When ordered Cd0.2Zn0.8O (#160) is calculated with SevenNet-0 (machine-learned potential) (remark: without LO-TO splitting), the maximum zone-center phonon frequency (no LO-TO splitting) is 547 cm-1. We ran PBEsol on LaLuO3 (#156) (remark: without LO-TO splitting) and found that its maximum zone-center phonon frequency (no LO-TO splitting) is 528 cm-1. We ran PBEsol on PtNi2 (I4/mmm) (on the lattice of FeNi2) (remark: without LO-TO splitting) and found that its maximum zone-center phonon frequency (no LO-TO splitting) is 341 cm-1. We ran PBE on hexagonal close-packed Mg (-3.6% (11-20) biaxial strain, out-of-plane dimension fixed) (remark: without LO-TO splitting) and found that its maximum zone-center phonon frequency (no LO-TO splitting) is 298 cm-1. Measurements on unstrained Mg (hcp, P63/mmc) find a highest zone-centre phonon of 7.23 THz (290 K, Γ3+ mode, from force-constant fit to measured phonon data). We ran MACE-MPA-0+D3(BJ) (machine-learned potential) on ordered GaP0.5Sb0.5 (#115) (remark: without LO-TO splitting) and found that its maximum zone-center phonon frequency (no LO-TO splitting) is 335 cm-1. We ran PBEsol on wurtzite SiGe (P63mc) (+2.4% uniaxial strain along [11-20], other dimensions held) (remark: without LO-TO splitting) and found that its maximum zone-center phonon frequency (no LO-TO splitting) is 397 cm-1. Experimentally, Si0.5Ge0.5 (diamond-type random alloy, Fd-3m) has a highest zone-centre phonon of 490 cm⁻¹ (film, 300 K, Raman scattering). When ordered AlP0.5As0.5 (#156) is calculated with PBEsol (remark: without LO-TO splitting), the maximum zone-center phonon frequency (no LO-TO splitting) is 412 cm-1. When CdHg2Te3 (#5) ([100] axis strained uniaxially by +3%) is calculated with PBE (remark: without LO-TO splitting), the maximum zone-center phonon frequency (no LO-TO splitting) is 171 cm-1. We ran PET-MAD-S 1.6 (machine-learned potential) on Mo2Ga (#194) (remark: without LO-TO splitting) and found that its maximum zone-center phonon frequency (no LO-TO splitting) is 277 cm-1. We ran GFN1-xTB (tight binding) on ordered InP0.75As0.25 (#8) (remark: without LO-TO splitting) and found that its maximum zone-center phonon frequency (no LO-TO splitting) is 341 cm-1. We ran PET-OMat-S (machine-learned potential) on MnNbBi2 (#164) (remark: without LO-TO splitting) and found that its maximum zone-center phonon frequency (no LO-TO splitting) is 171 cm-1. We ran PET-OMat-S (machine-learned potential) on ScHfNi4 (#216) (remark: without LO-TO splitting) and found that its maximum zone-center phonon frequency (no LO-TO splitting) is 341 cm-1. When CuZn5O6 (#157) is calculated with MACE-MPA-0 (machine-learned potential) (remark: without LO-TO splitting), the maximum zone-center phonon frequency (no LO-TO splitting) is 493 cm-1. When LiAgClBr (P4/mmm) (+2.4% biaxial strain in the (100) plane) is calculated with PBE+D3 (remark: without LO-TO splitting), the maximum zone-center phonon frequency (no LO-TO splitting) is 160 cm-1. We ran PBE on a sheet of CaI2 (remark: without LO-TO splitting) and found that its maximum zone-center phonon frequency (no LO-TO splitting) is 224 cm-1. We ran PBE on NbW2 (#139) (+1.6% equibiaxial strain in (001)) (remark: without LO-TO splitting) and found that its maximum zone-center phonon frequency (no LO-TO splitting) is 245 cm-1. When HfO2 (#137) (uniaxially strained by +2% along [001], zero transverse strain) is calculated with PBEsol (remark: without LO-TO splitting), the maximum zone-center phonon frequency (no LO-TO splitting) is 665 cm-1. Experiment gives unstrained HfO2 (P21/c) a highest zone-centre phonon of 773 cm⁻¹ (Raman scattering). We ran PBEsol on Pb2CGe (#115) (remark: without LO-TO splitting) and found that its maximum zone-center phonon frequency (no LO-TO splitting) is 430 cm-1. We ran PET-OMat-S (machine-learned potential) on CrNiSb (#189) (remark: without LO-TO splitting) and found that its maximum zone-center phonon frequency (no LO-TO splitting) is 235 cm-1. When Bi2RuAlO6 (#148) is calculated with PET-OMat-S (machine-learned potential) (remark: without LO-TO splitting), the maximum zone-center phonon frequency (no LO-TO splitting) is 651 cm-1. We ran PBE+D3 on Hg3STe2 (#156) (remark: without LO-TO splitting) and found that its maximum zone-center phonon frequency (no LO-TO splitting) is 235 cm-1. When InAlN2 (R-3m) (on the lattice of ScAlN2) is calculated with PBE (remark: without LO-TO splitting), the maximum zone-center phonon frequency (no LO-TO splitting) is 654 cm-1. We ran PET-MAD-S 1.6 (machine-learned potential) on YInN2 (P4/mmm) (remark: without LO-TO splitting) and found that its maximum zone-center phonon frequency (no LO-TO splitting) is 462 cm-1. We ran SevenNet-l3i5 (machine-learned potential) on rock salt ZrN (#225) (+1.5% equibiaxial strain in (110)) (remark: without LO-TO splitting) and found that its maximum zone-center phonon frequency (no LO-TO splitting) is 442 cm-1.